First-principles data

Formula & Space group & Case & Method & V/N [A^3/atom] & expt. \\
\hline
calcium cyanamide & R$\bar{3}$m & pressurized to 6 GPa & PET-OMat-S (machine-learned potential) & 14 & CaCN2 (R-3m) at ambient pressure: volume 14.54 Å³/atom (diffraction) \\
strontium subnitride & R$\bar{3}$m & - & MACE-MPA-0 (machine-learned potential) & 30 & - \\
zinc-blende ZnSe & F-43m & -2% uniaxial strain along [001] & rSCAN & 22 & unstrained ZnSe (F-43m): volume 22.55 Å³/atom (diffraction) \\
B2NAs & P-4m2 & +1% biaxial strain in the (001) plane & r²SCAN+rVV10 & 10 & - \\
B1 barium sulfide & - & pressurized to 1.5 GPa & PET-OMAD-S (machine-learned potential) & 31 & BaS (Fm-3m) at ambient pressure: volume 32.58 Å³/atom (diffraction) \\
zircon (ZrSiO$_4$) & - & pressurized to 10 GPa & GGA-PBEsol & 10 & ZrSiO4 (I41/amd) at ambient pressure: volume 10.90 Å³/atom (diffraction) \\
face-centered cubic gold & - & pressurized to 8 GPa & SevenNet-l3i5 (machine-learned potential) & 17 & Au (Fm-3m) at ambient pressure: volume 16.96 Å³/atom (diffraction) \\
trigonal yttrium oxyfluoride & - & pressurized to 5 GPa & GGA-PBEsol & 12 & YOF (R-3m) at ambient pressure: volume 13.10 Å³/atom (diffraction) \\